First-principles data

We ran DFT (LDA) on MoMn in Cmmm, No. 65 (+1% uniaxial strain along [100]) and found that its electronic density of states near the Fermi level (within about 0.2 eV) is 1.119 states/eV per atom, its Fermi-surface average of vF is 4.066 10⁵ m/s, its spin polarisation near the Fermi level is 37.50 %, its largest atomic spin magnetic moment is 1.227 μ_B, its strain energy is 0.491 meV per atom and its uniaxial stress (tension positive) is 1.835 GPa. When B2 ScRu in Pm-3m, No. 221 (+3% uniaxial strain along [110]) is calculated with PW91, the mean atomic volume is 16.7 Å³/atom. Experiment gives unstrained ScRu (Pm-3m) a volume of 16.43 Å³/atom (diffraction). When TaP (tantalum phosphide) in P63/mmc, No. 194 is calculated with revPBE, the electronic density of states near the Fermi level (within about 0.2 eV) is 0.360 states/eV per atom and the Fermi-surface average of vF is 3.675 10⁵ m/s. We ran DFT (LDA) on Al3P2As in P3m1, No. 156 and found that its c33 is 163.7 GPa, its c44 is 39.70 GPa and its hole effective mass (harmonic mean over directions) is 0.309 mₑ. We ran DFT (PBE) on SnSi3CGe3 in Cm (-0.75% biaxial strain in the (001) plane) (remark: doubtful: the gap is so narrow that the bands may be inverted) and found that its hole effective mass (harmonic mean over directions) is 0.171 mₑ. We ran PET-OMat-S (machine-learned potential) on TaTi4N5 in P-6m2, No. 187 and found that its c44 is 128.1 GPa. We ran PBE+U on KCo2SnF9 in C2/c, No. 15 and found that its mean atomic volume is 14.3 Å³/atom. We ran DFT (PBEsol) on TiMo3Al2C2 in P3m1, No. 156 (+2% uniaxial strain along [0001]) and found that its a is 2.983 angstrom, its cell parameter along the c axis is 13.69 angstrom, its theoretical density is 6.511 g/cm3, its average nearest-neighbour interatomic distance is 2.267 angstrom, its shortest Mo nearest-neighbour distance is 2.100 angstrom and its distance from molybdenum to the furthest atom in its first coordination sphere is 2.106 angstrom. We ran DFT (PBEsol) on rhombohedral BiFeO3 in R3c and found that its ΔEf is -1.29 eV per atom. When a 2D form of WTe2 (tungsten ditelluride) is calculated with DFT (LDA), the IP is 4.90 eV. When LaNbO4 (lanthanum niobate) in P-4m2, No. 115 is calculated with GW (G₀W₀@PBE), the theoretical minimum direct band gap is 3.028 eV. Experimentally, LaNbO4 (monoclinic fergusonite, C2/c) has a band gap of 4.35 eV (powder, UV-vis diffuse reflectance). When ordered Ga1.5Al0.5O3 in Cm, No. 8 (+0.5% biaxial strain in the (100) plane) is calculated with GLLB-SC (remark: doubtful), the hole effective mass (harmonic mean over directions) is 4.260 mₑ.